TiSiO₄ (Cmmm) / rigid-ion Morse (force field) (remark: without LO-TO splitting) / highest zone-center phonon: 953 cm-1
rocksalt ZrC (Fm-3m), P = 1.5 GPa / PET-OMAD-S (machine-learned potential) / shear modulus (Hill average): 141.5 GPa / Young's modulus (Hill average): 352.1 GPa / elastic constant C11: 499.7 GPa / elastic constant C12: 93.99 GPa / elastic constant C44: 110.8 GPa / Poisson's ratio (Hill average): 0.244 [measured: ZrC (Fm-3m) at ambient pressure: shear modulus 172 GPa (single crystal, 298 K, carbon-deficient, C/Zr 0.94-0.89), Young's modulus 400 GPa (ceramic, typical value), C44 160 GPa (roughly, at room temperature, from phonon dispersion curves); ZrC (cubic, Fm-3m) at ambient pressure: C11 472 GPa (single crystal, 298 K), C12 98.7 GPa (single crystal, 298 K), Poisson's ratio 0.19]